Simulation summary

formula; symmetry; system; method; remark; result; measured
monoclinic Al2CrLi3O6; C2/m; -; r2SCAN+U; without scattering by spins; "lattice thermal conductivity along a at 300 K by the Boltzmann equation in r2SCAN+U 18.29 W/(m K); lattice thermal conductivity along b at 300 K by the Boltzmann equation in r2SCAN+U 17.11 W/(m K); lattice thermal conductivity along c at 300 K by the Boltzmann equation in r2SCAN+U 8.83 W/(m K); lattice thermal conductivity in its best direction at 300 K by the Boltzmann equation in r2SCAN+U 18.29 W/(m K); mean lattice thermal conductivity with one isotope of each element at 300 K by the Boltzmann equation in r2SCAN+U 14.57 W/(m K)"; -
(1 1 0)-oriented monoclinic CsS2Sb surface; P21/c; -; r²SCAN; -; surface energy 0.14 J/m²; -
orthorhombic As3Ti5; Pnma; -; r²SCAN; -; "density 6.03 g/cm³; energy above competing phases 24 meV/atom; cohesive energy 4.98 eV/atom; states at Fermi level 0.72 per eV per atom"; -
CuAl2AsSe2; I-4m2; -; Boltzmann equation in r2SCAN+rVV10; -; "ratio of the best direction's lattice thermal conductivity to the worst's at 300 K by the Boltzmann equation in r2SCAN 2.07; lattice thermal conductivity in its worst direction at 300 K by the Boltzmann equation in r2SCAN 5.17 W/(m K); mean width of the phonons, as a share of their frequency, in r2SCAN with dispersion forces at 300 K 1.2 %; mean lattice thermal conductivity at 300 K by the Boltzmann equation in r2SCAN 8.85 W/(m K)"; -
orthorhombic Ag4BaSe3; Cmcm; -; r2SCAN+rVV10; -; "density 7.08 g/cm³; energy above competing phases 12 meV/atom; cohesive energy 3.57 eV/atom"; -
orthorhombic Ca2O3Sc; Immm; -; r²SCAN; -; bulk modulus 138 GPa; -
YInSe3; Pnma; -; r2SCAN+rVV10; -; static dielectric constant 23.8; -
tetragonal MnO6RuSr2; I4/m; -; r²SCAN; -; bulk modulus 159 GPa; -
BaAg2MnV2O8; P-3; -; r2SCAN+U; -; volume 13.9 Å³ per atom; volume = 13.95 Å³/atom (diffraction)
tetragonal GaTe4Y5; I4/m; -; r2SCAN+rVV10, for the best-conducting or the mean polarisation; above a zero of ε1 at 1.05 eV that is too damped to count; energy of the lowest plasmon for the best-conducting or the mean polarisation 15.67 eV; -
AgInTe2; I-42d; -; AMSET without the carriers' screening of phonons (r2SCAN's bands fitted to HSE06's, with spin-orbit coupling); -; "Seebeck coefficient with 10¹⁹ electrons per cm³ at 600 K by AMSET -116 μV/K; rate at which polar phonons scatter electrons in the pure crystal at 600 K 30.7 per ps; share of polar phonons in the pure crystal's scattering of electrons at 600 K 93 %; conductivity with 10¹⁹ electrons per cm³ at 600 K by AMSET 449 S/cm"; -
(11-20)-oriented rhombohedral Al3Ni4Ta surface; R-3m; spin-unpolarized; r²SCAN; -; work function 4.64 eV; -
stannite-type CuGaS4Zn2; -; -; Boltzmann equation in r2SCAN; -; "share of the lattice thermal conductivity that is tunnelling between modes at 300 K by the Boltzmann equation in r2SCAN 1.32 %; ratio of the best direction's lattice thermal conductivity to the worst's at 300 K by the Boltzmann equation in r2SCAN 1.05; lattice thermal conductivity in its worst direction at 300 K by the Boltzmann equation in r2SCAN 15.86 W/(m K); mean width of the phonons, as a share of their frequency, at 300 K by the Boltzmann equation in r2SCAN 2.27 %; mean lattice thermal conductivity at 300 K by the Boltzmann equation in r2SCAN 16.10 W/(m K); mean lattice thermal conductivity in r2SCAN at 300 K in grains of 20 nm 2.49 W/(m K)"; -
β-BaO7Si2V; -; -; r2SCAN+U; -; "density 4.14 g/cm³; energy above competing phases 10 meV/atom"; "BaO7Si2V (suzukiite, Ama2): density = 4.03 g/cm³ (from X-ray cell; natural, contains about 3.2% SrO)"
tetragonal Ag2BiCuSe4; I-4; -; PBEsol; -; "density 6.49 g/cm³; energy above competing phases 97 meV/atom; states at Fermi level 0.55 per eV per atom"; -
(11-20)-oriented hexagonal Al3MnTa2 surface; P63/mmc; -; r²SCAN; -; surface energy 2.15 J/m²; -